When unstrained TiO2 (anatase, I41/amd) is measured, the smallest direct gap is 3.5 eV. According to B3PW91, baddeleyite-type TiO2 (P21/c) (+1.5% biaxial strain in the (001) plane) has a calculated direct band gap of 4.082 eV.
At the SevenNet-0 (machine-learned potential) level, ordered Nb0.5Ta0.5Al (Cmmm) shows a V/N of 16.7 Å^3/atom.
Measurements on unstrained Ta2O5 (Amm2) find a band gap of 4.0 eV (powder, diffuse reflectance). At the rMGGAC level, Ta2O5 (Cmmm) (biaxial ε∥ = +1%, (001) plane) shows a calculated direct band gap of 3.416 eV.
At the PBEsol level, HgSbAs (P3m1) shows a bulk elastic modulus of 41 GPa.
According to r²SCAN+rVV10, CaZnAsF (P4/nmm) has an effective mass of electrons of 0.24 m_e.
At the r2SCAN level, NaH2SI (Pmma) shows a V/N of 24.3 Å^3/atom.
According to PBEsol, ordered Sc2In0.5Al0.5 (P-6m2) has a heat of formation of -0.39 eV atom⁻¹.
As measured, CuAlTe2 (I-42d) at ambient pressure has a band gap of 2.06 eV. According to HSE06+D3, CuAlTe2 (Pm) (under 1 GPa pressure) (remark: doubtful) has a calculated direct band gap of 1.377 eV.
At the MACE-MPA-0 (machine-learned potential) level, SrLaAgAl (F-43m) shows a V/N of 29.0 Å^3/atom.
According to HSE06, Mg2La2Sb2N (I4/mmm) has a lowest zone-center optical phonon frequency (negative if imaginary) of 73.34 cm⁻¹.
At the HSE06 level, In4Sb3Se (Pmm2) (remark: without LO-TO splitting) shows a maximum zone-center phonon frequency (no LO-TO splitting) of 151 cm⁻¹.
According to r²SCAN+rVV10, WPt3S8 (P-3m1) has a heat of formation of -0.52 eV atom⁻¹.
At the HSE06 level, B2NP (I-42d) (uniaxially strained by -2% along [100]) shows a calculated direct band gap of 3.336 eV.
At the r2SCAN level, CuPt-ordered InAlP2 (R3m) shows a lowest zone-center optical phonon frequency (negative if imaginary) of 82.67 cm⁻¹, a κl,avg (300 K) of 42.04 W/(m K), a κph(300 K) perpendicular to the c axis of 47.82 W/(m K), a c-axis κ_lat at 300 K of 30.48 W/(m K) and a mean κ_lat of the monoisotopic crystal at T = 300 K of 42.24 W/(m K).
At the PET-OMat-S (machine-learned potential) level, YPd2Ge2 (I4/mmm) (uniaxially strained by +1% along [100]) (remark: without LO-TO splitting) shows a maximum zone-center phonon frequency (no LO-TO splitting) of 255 cm⁻¹.
At the PBEsol level, ordered W0.375Mo0.625 (C2) shows a Debye temperature (elastic) of 426.4 K.
According to HSE06, CsPbInCl6 (P312) has a calculated band gap of 4.58 eV.
At the r2SCAN level, In3Al2P3As2 (Imm2) shows a heat of formation of -0.49 eV atom⁻¹.
According to r²SCAN+SOC, TaMoB2 (Amm2) has a V/N of 10.7 Å^3/atom.
In experiments on unstrained CaO (Fm-3m), the volume is 13.92 Å³/atom (300 K, diffraction). At the LDA level, rock salt CaO (uniaxially strained by +1.5% along [110]) shows a V/N of 13.2 Å^3/atom.
According to PBEsol, Ru3As10P2 (P-1) has a polycrystalline shear modulus in the Voigt-Reuss-Hill approximation of 78.29 GPa, an E_VRH of 194.7 GPa, a max. Γ phonon freq. (computed cell) of 388.0 cm⁻¹, a RuP4–RuAs4 mixing energy (P-1 endmembers as reference) of 23.15 meV/atom, a Poisson's ratio (Voigt–Reuss–Hill average) of 0.244 and a polycrystalline longitudinal elastic wave velocity vl of 5.830 km s⁻¹.
At the PBEsol level, Ca4La4IrRu (I4/mmm) (biaxial ε∥ = -0.5%, (001) plane) (remark: without LO-TO splitting) shows a maximum zone-center phonon frequency (no LO-TO splitting) of 216 cm⁻¹.
According to HISS, Rh3Sn (I4/mmm) has a density of states within about 0.2 eV of the Fermi energy of 0.574 states/eV per atom and a Fermi-surface average of vF of 4.266 10⁵ m/s.
At the PBEsol level, Cd3SnSe4 (I-42m) shows a hole effective mass (harmonic mean over directions) of 0.716 m_e.
At the optB88-vdW level, HgSbP (P3m1) shows a bulk elastic modulus of 18 GPa.
At the r2SCAN level, Heusler GdPd2In shows a calculated band gap of 0.00 eV.
According to LAK, MoRuNi2 (I4/mmm) has a density of states within about 0.2 eV of the Fermi energy of 1.378 states/eV per atom and a Fermi-surface average of vF of 2.490 10⁵ m/s.
According to HSE06, In4Ga2P3As3 (P3m1) (under 4 GPa pressure) has a V/N of 23.9 Å^3/atom.
At the PBEsol level, NaClF6 (R-3) shows a density ρ of 2.645 g/cc and a mean NN distance of 1.889 Å.
At the r2SCAN level, Ag2H6N2IBr (Pm) shows a density ρ of 4.124 g/cc, a mean NN distance of 1.483 Å, a lattice constant a of 4.407 Å, a b-axis lattice constant of 6.039 Å, a c of 6.964 Å and a cell angle beta (conventional cell) of 97.27 degrees.
According to HSE06, NbPtGa (F-43m) has a calculated direct band gap of 1.093 eV.
At the PET-OMat-S (machine-learned potential) level, KTlS (P3m1) shows a bulk elastic modulus of 12 GPa.